Simulation summary

Q: What does DFT-LDA give for a nanosheet of monoclinic HfPtSSe3 (Pm) (layer number N = 1) (remark: doubtful)?
A: The electron affinity is 5.02 eV.

Q: What does HSE06@PBE give for fergusonite LaNbO4 (C2/c)?
A: The theoretical widest gap near the Fermi level is 5.580 eV and the theoretical gap between filled and empty levels is 5.580 eV.
When it is measured, the band gap is 4.35 eV (monoclinic fergusonite, powder, UV-vis diffuse reflectance).

Task: estimate the PBE+D3(BJ) result for the (110) surface of CsKS (F-43m) (8.2 Å film).
Answer: ionization energy 3.24 eV

Q: What does DFT (PBEsol) give for TaNb5N6 (P-6)?
A: The energy of formation is -1.35 eV/atom.

Task: estimate the PET-MAD-S 1.6 (machine-learned potential) result for monoclinic Mg2Cd2ZnHgTe6 (C2).
Answer: energy of formation -0.69 eV/atom

Task: estimate the HSE06+D3(BJ) result for the neutral Te vacancy (V_Te) (site 1 of 3) in a sheet of ordered Bi2Se0.5Te2.5 (simulation box of 20 atoms) (remark: doubtful).
Answer: electron affinity 4.31 eV

Q: What does DFT-LDA give for a Sb atom occupying a Ge lattice site (Sb_Ge) in a sheet of GeTiO3 (Sb doping level: 16.7%) (remark: doubtful)?
A: The electron affinity is 3.71 eV.

Q: What does PBE+rVV10L give for a nanosheet of ordered In0.5Ga0.5Se?
A: The mean electron mass is 0.17 m_e.

Q: What does WC give for a Ta atom occupying a Zr lattice site (Ta_Zr) in tetragonal CaZrPt6 (P4/mmm) (substituted fraction x = 1/4) (remark: doubtful)?
A: The density of states within about 0.4 eV of the Fermi level is 0.591 states/eV per atom.

Q: What does PBEsol0 give for a (0 0 1)-oriented surface of tetragonal In2MoO6 (P4_2/mnm) (19.3 Å thin film)?
A: The electron affinity is 2.80 eV.

Task: estimate the HSE06@PBE result for a (11-20)-oriented surface of hexagonal NaSnP (P6_3mc) (3.8 Å thin film).
Answer: ionization energy 4.13 eV

Task: estimate the r2SCAN+D4 result for a neutral Xe interstitial in Na4Br3Cl (P4/mmm) (under +1% of biaxial strain in the (001) plane, 32-atom cell).
Answer: theoretical widest gap near the Fermi level 4.505 eV and theoretical gap between filled and empty levels 4.505 eV

Task: estimate the MACE-MPA-0+D3(BJ) (machine-learned potential) result for cubic BaSnO3 (Pm-3m).
Answer: shear modulus (Hill average) 87.54 GPa, Young's modulus (Hill average) 217.4 GPa, elastic constant C11 264.3 GPa, elastic constant C12 78.52 GPa, elastic constant C44 84.14 GPa and Poisson's ratio (Hill average) 0.242
When it is measured, the shear modulus is 99.9 GPa (polycrystal, 95% dense, ultrasonic pulse-echo), the Young's modulus is 244 GPa (ceramic, 298 K, 95% dense) and the Poisson's ratio is 0.221 (polycrystal, 95% dense, ultrasonic pulse-echo).

Task: estimate the HSEsol result for Mg6S5Se (P3m1).
Answer: theoretical widest gap near the Fermi level 3.804 eV and theoretical gap between filled and empty levels 3.804 eV

Q: What does DFT (PBE) give for a (1 1 0)-oriented surface of tetragonal VAl (P4/mmm) (7.6 Å thin film)?
A: The surface energy is 1.82 J/m2.

Q: What does DFT (PBEsol) give for a (1 1 0)-oriented surface of L10 NiFe (14.0 Å thin film)?
A: The theoretical band gap is 0.00 eV.

Task: estimate the DFT (PBEsol) result for a (1 0 0)-oriented surface of tetragonal NdRh2Si2 (I4/mmm) (8.1 Å thin film) (remark: doubtful).
Answer: density of states within about 0.2 eV of the Fermi level 0.614 states/eV per atom

Task: estimate the DFT (PBEsol) result for a (1 0 0)-oriented surface of orthorhombic FeSeS (Pmn2_1) (8.6 Å thin film) (remark: doubtful).
Answer: work function 5.04 eV

Task: estimate the MACE-MPA-0 (machine-learned potential) result for tetragonal LuSi2NbO8 (I-4m2).
Answer: volume 11.2 Å³/atom

Q: What does PET-OMAD-S+D3(BJ) (machine-learned potential) give for CsRbAgSbCl6 (F-43m)?
A: The energy of formation is -1.39 eV/atom.

Task: estimate the DFT-LDA result for rhombohedral Pb5Sb (R32).
Answer: density of states within about 0.2 eV of the Fermi level 0.487 states/eV per atom

Q: What does DFT (PBEsol) give for a (0 1 0)-oriented surface of orthorhombic ZrSi3O8 (Cmmm) (9.5 Å thin film)?
A: The electron affinity is 4.42 eV.

Q: What does DFT (PBEsol) give for a neutral O interstitial in Ag (Fm-3m) (27-atom cell, from the pure elements)?
A: The defect formation energy is 0.62 eV.

Q: What does DFT (PBEsol) give for the neutral Zn vacancy (V_Zn) (site 1 of 2) in tetragonal ordered Mg0.4Zn0.6O (I-4m2) (simulation box of 50 atoms)?
A: The mean outward shift of the defect site's first shell of neighbours is 0.221 Å and the largest shift of a host atom is 0.235 Å.